According to r²SCAN+rVV10, AlPO4 [P-1] (no spin) has a V/N of 14 Å^3/atom. Experiment gives AlPO4 (P3121) a volume of 12.89 Å³/atom (diffraction). At the r²SCAN+U level, La2MgNiO6 [R-3] shows a V/N of 11 Å^3/atom. At the DFT-r2SCAN level, WIrPt₂ [I4̄m2] shows a V/N of 15 Å^3/atom. At the DFT-r2SCAN level, Rb₄Nb₉O₁₆ [C2/m] shows a V/N of 14 Å^3/atom. According to DFT-r2SCAN, ZrRhSi [Pnma] has a V/N of 16 Å^3/atom. According to HSE06+D3, Zn₅SeS₄ [R3m] has a V/N of 20 Å^3/atom. At the HSE06+D3 level, bytízite (Cu₃SbSe₃) shows a V/N of 20 Å^3/atom. In experiments on it, the volume is 20.70 Å³/atom (diffraction). At the r²SCAN+rVV10 level, CaLu₂ZrSeS₅ [Cm] shows a V/N of 25 Å^3/atom. At the DFT-r2SCAN level, Sc₄Cr₅WO₂₄ [Cmm2] shows a V/N of 14 Å^3/atom. According to DFT-PBEsol, AgAsSe2 [P-1] has a V/N of 24 Å^3/atom. In experiments on AgAsSe2 (R-3m), the volume is 22.54 Å³/atom (diffraction). At the DFT-r2SCAN level, Rb2SiO3 [Cmce] shows a V/N of 18 Å^3/atom. Experimentally, Rb2SiO3 (P21/c) has a volume of 19.01 Å³/atom (diffraction). According to DFT-r2SCAN, Cr₂Si₉C₉P₄ [R3m] has a V/N of 11 Å^3/atom. According to DFT-r2SCAN, TiBe2C2 [Pnnm] has a V/N of 9 Å^3/atom. According to DFT-r2SCAN, YCuSn [P6₃mc] has a V/N of 22 Å^3/atom. According to r²SCAN+U+rVV10, Na₂Fe₃O₆ [P1̄] has a V/N of 11 Å^3/atom. At the DFT-r2SCAN level, Hf₆Zr₄SnO₂₁ [P1̄] shows a V/N of 12 Å^3/atom. According to r²SCAN+rVV10, Li2BaMg2GeTe2 [R-3m] has a V/N of 27 Å^3/atom. At the DFT-r2SCAN level, rutile HfO2 [P42/mnm] shows a V/N of 13 Å^3/atom. In the lab, HfO2 (P21/c) shows a volume of 11.53 Å³/atom (diffraction). According to r²SCANh, NaCuBeSnS₄ [I4̄] has a V/N of 21 Å^3/atom. According to r²SCAN+rVV10, ThPaC₂ [R3̄m] has a V/N of 18 Å^3/atom. According to DFT-r2SCAN, RbSn₂Ge₃ [C2/m] has a V/N of 27 Å^3/atom. According to r²SCAN+U, Mg₇Co₂O₉ [Fm3̄m] has a V/N of 9 Å^3/atom. At the r²SCAN+rVV10 level, potassium lanthanum sulfide [R3̄m] shows a V/N of 29 Å^3/atom. Experiment gives KLaS2 (R-3m) a volume of 28.79 Å³/atom (300 K, diffraction). At the DFT-r2SCAN level, CdZnGe₂As₄ [I4̄] shows a V/N of 24 Å^3/atom.